Simulation summary

| compound | space group | case | experiment | theory | remark | result |
|---|---|---|---|---|---|---|
| tetragonal Co2ZrSb2 | #139 | - | - | hybrid DFT (HSE06) | without LO-TO splitting | top zone-centre optical mode 293 cm-1 |
| GaAl5N5Sb | R3 | - | - | DFT (r2SCAN) | without LO-TO splitting | top zone-centre optical mode 696 cm-1 |
| trigonal MoV5 | #164 | +1.2% biaxial strain parallel to (0001) | - | DFT (PBEsol) | - | density of states N(E) averaged over approximately E_F ± 0.2 eV 1.381 states/eV per atom; mean in-plane stress σ_∥ (positive = tensile) 1.697 GPa |
| Mg3Nb2O8 | C2/m | -3% uniaxial strain along [001] | - | MVS | - | calculated E_g^dir 5.207 eV |
| tetragonal MnBaGe | #129 | - | ordered moment = 3.7 μB (powder, for Mn, neutron diffraction) | LDA+SOC | - | density of states N(E) averaged over approximately E_F ± 0.2 eV 0.909 states/eV per atom; maximum site-projected spin moment 2.200 Bohr magnetons; maximum on-site orbital magnetic moment (absolute value) 0.030 Bohr magnetons |
| orthorhombic Ni2TaTiSi2 | #38 | - | - | DFT (PBEsol) | without LO-TO splitting | top zone-centre optical mode 418 cm-1 |
| monoclinic GaSb3Se3Te3 | #6 | - | - | DFT (LDA) | doubtful: it includes the strain energy of another functional's geometry | enthalpy of formation -0.17 eV per atom |
| hexagonal SnAuBa | #187 | - | - | SevenNet-0 (machine-learned potential) | - | G_VRH 13.31 GPa; Young's modulus (Voigt–Reuss–Hill average) 36.12 GPa; elastic stiffness constant C11 70.60 GPa; elastic stiffness constant C12 47.05 GPa; elastic stiffness constant C13 26.68 GPa; elastic stiffness constant C33 51.31 GPa |
| Sc3Cu2Zn | P4/mmm | +1% uniaxial strain along [110], other dimensions held | - | DFT (r2SCAN) | - | lowest zone-center optical phonon frequency (negative if imaginary) 101.0 cm-1 |
| tetragonal Au2RhSc | #123 | -1.5% axial strain in the [110] direction | - | PET-MAD-S 1.6 (machine-learned potential) | - | lowest zone-center optical phonon frequency (negative if imaginary) 91.98 cm-1 |
| trigonal Zn2Co2Ge | #164 | - | - | LAK | doubtful: it includes the strain energy of another functional's geometry | enthalpy of formation 0.19 eV per atom |
| cubic HfHgF6 | #225 | - | - | DFT (PBEsol) | without LO-TO splitting | top zone-centre optical mode 642 cm-1 |
| orthorhombic Cu3SrO4 | #65 | - | - | DFT (PBEsol) | doubtful | mean atomic volume 13.1 Å³/atom |
| trigonal Al3CuTi | #156 | - | - | DFT (PBEsol) | - | elastic stiffness constant C33 199.1 GPa; elastic stiffness constant C44 48.82 GPa; Drude ħω_p (rms average over x, y and z) 4.460 eV; ab-plane unscreened plasma frequency 3.503 eV; Drude plasma frequency for light polarized along c 5.928 eV; (ρλ)_avg over directions 11.52 10⁻¹⁶ Ω m² |
| orthorhombic Au5Cr | #65 | - | - | MACE-MPA-0 (machine-learned potential) | - | compression modulus 132 GPa |
| tetragonal Co2ZnTi3 | #123 | - | - | DFT (r2SCAN) | - | compression modulus 165 GPa |
| tetragonal Rh2BaGe2 | #139 | - | - | hybrid DFT (HSE06) | - | density of states N(E) averaged over approximately E_F ± 0.2 eV 0.200 states/eV per atom |
| Ca2NiIn | P4/mmm | - | - | SG4 | - | mean atomic volume 23.3 Å³/atom |
| monoclinic Al4GaInP2As4 | #8 | +2% biaxial strain parallel to (100) | - | PET-MAD-S 1.6+D3(BJ) (machine-learned potential) | - | mean atomic volume 23.2 Å³/atom |
| tetragonal RuGe2 | #140 | - | - | HISS | - | mean atomic volume 15.0 Å³/atom |
| orthorhombic PdTa2Si2 | #71 | - | - | PET-OMAD-S (machine-learned potential) | without LO-TO splitting | top zone-centre optical mode 491 cm-1 |
| rhombohedral GaIn6P3As4 | #160 | - | - | hybrid DFT (HSE06) | - | enthalpy of formation -0.35 eV per atom |
| trigonal Zn2LaBaSi2 | #164 | - | - | sX-LDA | - | calculated band gap 0.00 eV |
| tetragonal InMgZr2 | #139 | - | - | DFT (r2SCAN) | - | ρλ perpendicular to the c-axis 10.17 10⁻¹⁶ Ω m²; out-of-plane (c-axis) ρλ product 24.53 10⁻¹⁶ Ω m² |
| BaRhSi3 | I4mm | - | - | r2SCAN+SOC | - | enthalpy of formation -0.54 eV per atom |
| tetragonal BiGa2Co4Nb4Sb | #82 | - | - | hybrid DFT (HSE06) | - | lowest zone-center optical phonon frequency (negative if imaginary) 94.87 cm-1 |
| monoclinic Al6WNbHf4 | #12 | - | - | DFT (PBEsol) | - | Θ_D (elastic) 336.4 K |
| tetragonal Pb2Ru | #140 | under 3 GPa | - | PET-MAD-S 1.6 (machine-learned potential) | - | lowest zone-center optical phonon frequency (negative if imaginary) 58.17 cm-1 |
| CuAlI4 | I-4 | - | - | hybrid DFT (HSE06) | - | calculated E_g^dir 3.812 eV |
| MgSc2GeN4 | I-42m | - | - | DFT (PBEsol) | - | Θ_D (elastic) 508.1 K |
| trigonal Ti4HfS4Se6 | #156 | -1.2% axial strain in the [1-100] direction | - | rVV10 | - | calculated band gap 0.00 eV |
| rhombohedral CsBrF2 | #166 | - | - | PET-MAD-S 1.6 (machine-learned potential) | - | compression modulus 19 GPa |